Calculated properties

r2SCAN+rVV10 gives cinnabar-type HgSe an orientation-averaged linear expansion coefficient α(300 K) of 18.7 ×10⁻⁶ K⁻¹, a Grüneisen parameter γ at 300 K of 0.90, a thermal pressure coefficient γ$_{V}$ at 300 K of 1.4 MPa/K, a ZPE-induced relative change in equilibrium volume of 0.17 % of volume, a V(300 K) of 26.56 Å³/atom and a density at 300 K of 8.74 g/cc. Measurements on HgSe (F-43m) find a Grüneisen parameter of 0.17 (high-temperature value, thermal expansion) and a volume of 28.07 Å³/atom (diffraction). Measurements on HgSe (sphalerite, F-43m) find a linear thermal expansion coefficient of 5.46 10⁻⁶/K (300 K). Measurements on HgSe (tiemannite, F-43m) find a density of 8.266 g/cm³.
r2SCAN gives monoclinic ScGaO$_{3}$ [#15] an orientation-averaged linear expansion coefficient α(300 K) of 4.4 ×10⁻⁶ K⁻¹, a mean coefficient of linear thermal expansion from 300 to 1000 K of 5.8 ×10⁻⁶ K⁻¹, a fully quasi-harmonic thermal expansion coefficient at 300 K of 4.4 ×10⁻⁶ K⁻¹, a Grüneisen parameter γ at 300 K of 0.81, a thermal pressure coefficient γ$_{V}$ at 300 K of 2.1 MPa/K and a ZPE-induced relative change in equilibrium volume of 0.67 % of volume.
r2SCAN gives monoclinic Ga$_{2}$O$_{3}$ an orientation-averaged linear expansion coefficient α(300 K) of 5.3 ×10⁻⁶ K⁻¹, a mean coefficient of linear thermal expansion from 300 to 1000 K of 6.8 ×10⁻⁶ K⁻¹, a fully quasi-harmonic thermal expansion coefficient at 300 K of 5.4 ×10⁻⁶ K⁻¹, a Grüneisen parameter γ at 300 K of 0.98, a thermal pressure coefficient γ$_{V}$ at 300 K of 2.8 MPa/K and a ZPE-induced relative change in equilibrium volume of 0.71 % of volume. In experiments on Ga2O3 (C2/m), the linear thermal expansion coefficient is 7 10⁻⁶/K.
r2SCAN gives Heusler Co$_{2}$MnSi an orientation-averaged linear expansion coefficient α(300 K) of 8.2 ×10⁻⁶ K⁻¹, a mean coefficient of linear thermal expansion from 300 to 1000 K of 9.2 ×10⁻⁶ K⁻¹, a fully quasi-harmonic thermal expansion coefficient at 300 K of 8.6 ×10⁻⁶ K⁻¹, an electronic contribution to the thermal expansion coefficient of 0.1 ×10⁻⁶ K⁻¹, a Grüneisen parameter γ at 300 K of 1.71 and a thermal pressure coefficient γ$_{V}$ at 300 K of 5.7 MPa/K.
r2SCAN predicts that Ru [P63/mmc] has an orientation-averaged linear expansion coefficient α(300 K) of 8.1 ×10⁻⁶ K⁻¹, a mean coefficient of linear thermal expansion from 300 to 1000 K of 8.6 ×10⁻⁶ K⁻¹, a fully quasi-harmonic thermal expansion coefficient at 300 K of 8.7 ×10⁻⁶ K⁻¹, an electronic contribution to the thermal expansion coefficient of 0.1 ×10⁻⁶ K⁻¹, a Grüneisen parameter γ at 300 K of 2.71 and a thermal pressure coefficient γ$_{V}$ at 300 K of 8.0 MPa/K. When Ru (hcp, P63/mmc) is measured, the linear thermal expansion coefficient is 6.4 10⁻⁶/K.
r2SCAN predicts that zircon-type NbBO$_{4}$ has an orientation-averaged linear expansion coefficient α(300 K) of 3.4 ×10⁻⁶ K⁻¹, a mean coefficient of linear thermal expansion from 300 to 1000 K of 4.9 ×10⁻⁶ K⁻¹, a fully quasi-harmonic thermal expansion coefficient at 300 K of 3.4 ×10⁻⁶ K⁻¹, a Grüneisen parameter γ at 300 K of 0.97, a thermal pressure coefficient γ$_{V}$ at 300 K of 2.7 MPa/K and a ZPE-induced relative change in equilibrium volume of 0.73 % of volume.
r2SCAN gives cubic Y$_{2}$(CO$_{3}$)$_{3}$ [#199] an orientation-averaged linear expansion coefficient α(300 K) of 4.6 ×10⁻⁶ K⁻¹, a mean coefficient of linear thermal expansion from 300 to 1000 K of 5.7 ×10⁻⁶ K⁻¹, a fully quasi-harmonic thermal expansion coefficient at 300 K of 4.7 ×10⁻⁶ K⁻¹, a Grüneisen parameter γ at 300 K of 0.51, a thermal pressure coefficient γ$_{V}$ at 300 K of 0.95 MPa/K and a ZPE-induced relative change in equilibrium volume of 0.75 % of volume.
r2SCAN predicts that TiTa2C3 [Immm] has an orientation-averaged linear expansion coefficient α(300 K) of 5.8 ×10⁻⁶ K⁻¹, a mean coefficient of linear thermal expansion from 300 to 1000 K of 7.0 ×10⁻⁶ K⁻¹, a fully quasi-harmonic thermal expansion coefficient at 300 K of 6.0 ×10⁻⁶ K⁻¹, a Grüneisen parameter γ at 300 K of 1.91, a thermal pressure coefficient γ$_{V}$ at 300 K of 5.3 MPa/K and a ZPE-induced relative change in equilibrium volume of 0.57 % of volume.